Q: What does r2SCAN give for lithium cobalt chromium oxide (Li2CoCrO4) (space group Imma, #74)?
A: The net spin moment is 0.00 μB/atom.

Q: What does SCAN give for SnCuPF (space group P4/mmm, #123)?
A: The density of electronic states g(E) within roughly 0.2 eV on either side of the Fermi level is 0.132 states/eV per atom.

Q: What does rigid-ion Morse (force field) give for barium zirconium titanium oxide (Ba2ZrTiO6) (space group Fm-3m, #225)?
A: The E − E(P4/mmm) is -17.12 meV atom⁻¹.

Task: estimate the PBEsol result for Al5BN6 (space group P3m1, #156).
Answer: directional harmonic mean hole mass ⟨1/m_h*⟩⁻¹ 0.837 m_0

Task: estimate the PBEsol result for Zr2Co2In (space group P4/mbm) (-1.5% uniaxial strain along [100]) (remark: doubtful: the k-mesh, or the interpolation on it, may be too coarse).
Answer: density of electronic states g(E) within roughly 0.2 eV on either side of the Fermi level 0.909 states/eV per atom

Q: What does PBEsol give for potassium chloride (KCl)?
A: The Hill shear modulus is 10.24 GPa, the E_Hill is 26.14 GPa, the elastic stiffness constant C11 is 45.96 GPa, the elastic stiffness constant C12 is 6.20 GPa and the elastic stiffness constant C44 is 6.35 GPa.
In the lab, KCl (Fm-3m) shows a shear modulus of 9.9 GPa (single crystal, geometric mean [C44(C11-C12)/2]^1/2 from single-crystal stiffnesses), a Young's modulus of 24 GPa (single crystal, 298 K, forged), a C11 of 40.3 GPa (at room temperature, on a single crystal), a C12 of 6.6 GPa (rocksalt) and a C44 of 6.28 GPa (single crystal).

Task: estimate the PBE result for Ag2GaAlO4 (space group P-6m2).
Answer: cell volume per atom 12.0 A^3/atom

Q: What does HSE06@PBE give for cadmium mercury sulfide (CdHgS2) (space group P3m1, #156) (ε_[0001] = +1%, uniaxial)?
A: The computed E_g^dir is 1.120 eV.

Q: What does PBE give for intermetallic Ni2In3 (space group P-3m1, #164)?
A: The formation energy is -0.17 eV/atom.
Experiment gives Ni2In3 (P-3m1) a formation enthalpy of -104 kJ/mol (at 298 K).

Q: What does MACE-MPA-0 (machine-learned potential) give for intermetallic MnCo (space group Pm-3m, #221)?
A: The Hill shear modulus is 105.5 GPa, the E_Hill is 264.6 GPa, the elastic stiffness constant C11 is 271.8 GPa, the elastic stiffness constant C12 is 133.4 GPa, the elastic stiffness constant C44 is 139.9 GPa and the ν_VRH is 0.254.

Q: What does PET-MAD-S 1.6 (machine-learned potential) give for VMoGeSi3 (space group Amm2, #38)?
A: The formation energy is -0.31 eV/atom.

Q: What does PBE+D3(BJ) give for TaMoSe4 (space group Pmmn) (-1.5% biaxial strain in the (010) plane) (remark: doubtful)?
A: The density of electronic states g(E) within roughly 0.4 eV on either side of the Fermi level is 0.494 states/eV per atom.

Q: What does PBE+U give for cobalt thallium iron oxide (CoTlFeO4) (space group Pnma, #62)?
A: The unit cell dimension a is 9.702 angstrom, the cell length b is 6.534 angstrom and the cell parameter along the c axis is 5.477 angstrom.

Task: estimate the HSE03 result for a 2D slab of molybdenum selenide (MoSe2) (in-plane uniaxial ε = +2.4%, ⊥ shortest lattice translation).
Answer: computed band gap 1.77 eV

Q: What does SevenNet-l3i5 (machine-learned potential) give for intermetallic Co2Pd (space group P-3m1, #164)?
A: The cell volume per atom is 12.7 A^3/atom.

Task: estimate the rSCAN result for a 2D slab of Sn2SSe3 (remark: doubtful).
Answer: ionization energy 6.55 eV

Q: What does PET-OMat-S (machine-learned potential) give for MnAg (space group R-3m) (remark: not the ground state)?
A: The B_0 is 82 GPa.

Q: What does GW (G0W0 from LDA) give for hexagonal diamond Si (space group P63/mmc) (+1.2% biaxial strain in the (0001) plane)?
A: The computed band gap is 0.98 eV.
Experiment gives unstrained Si (4-layer polytype, P63/mmc) a band gap of 1.2 eV (optical transmission).

Q: What does PBE give for copper cobalt selenide (CuCo2Se4) (space group Fd-3m, #227) (fixed CuCo2S4 cell)?
A: The computed band gap is 0.00 eV.

Task: estimate the PBEsol result for indium gallium arsenide (In2GaAs3) (space group I-4m2, #119) ((001) plane strained biaxially by +2.4%) (remark: without LO-TO splitting).
Answer: top zone-centre optical mode 233 1/cm

Task: estimate the PBE result for HfGe2SiO8 (space group P3, #143) ((0001) plane strained biaxially by +2.4%).
Answer: E(ε) − E(0) 2.264 meV atom⁻¹ and half-trace of the in-plane stress tensor (compression negative) 0.961 GPa

Q: What does LDA give for rock-salt LiCl (space group Fm-3m)?
A: The cell volume per atom is 15.5 A^3/atom.
When it is measured, the volume is 17.00 Å³/atom (diffraction).

Q: What does PBE give for BaSrHfSnO6 (space group P42/m, #84)?
A: The maximum zone-centre vibrational frequency of the computational cell is 760.1 1/cm and the energy difference ΔE with respect to the I-4 ordered configuration is 0.955 meV atom⁻¹.

Q: What does PBE give for SiO2 (space group Imma, #74) (under biaxial strain of +1.6% in the (100) plane, other dimensions fixed)?
A: The computed band gap is 5.28 eV.
In the lab, unstrained SiO2 (phase not stated) shows a band gap of 9.0 eV (300 K).

Q: What does HSE06 give for spinel ZnIn2S4?
A: The computed band gap is 2.49 eV.
Experiment gives ZnIn2S4 (Fd-3m) a band gap of 2.4 eV (spinel, 80 K, photoluminescence and resonant Raman).

Task: estimate the PBE+U result for EuIrGe (space group Pnma).
Answer: net spin moment 2.36 μB/atom

Q: What does PET-MAD-S 1.6+D3(BJ) (machine-learned potential) give for a 2D slab of ZrSSe (biaxially strained in plane by +1.6%)?
A: The E(ε) − E(0) is 5.634 meV atom⁻¹ and the average in-plane stress (tensile positive) is 1.360 N/m.

Q: What does PBEsol give for HgZnSSe (space group P3m1)?
A: The unit cell dimension a is 4.064 angstrom, the cell parameter along the c axis is 6.684 angstrom, the density is 6.548 g/cc and the avg. NN distance r_NN is 2.409 angstrom.

Task: estimate the r2SCAN result for MgCdGe2O6 (space group R3, #146) (remark: doubtful: it includes the strain energy of another functional's geometry).
Answer: formation energy -2.00 eV/atom

Q: What does PBE give for intermetallic MnRu3Sn6 (space group P-4c2, #116)?
A: The cell volume per atom is 19.5 A^3/atom.

Q: What does PBEsol give for C15 CaIr2 (space group Fd-3m, #227)?
A: The density of electronic states g(E) within roughly 0.2 eV on either side of the Fermi level is 1.008 states/eV per atom.

Q: What does PBE give for VSbS3 (space group P3m1, #156)?
A: The net spin moment is 0.40 μB/atom.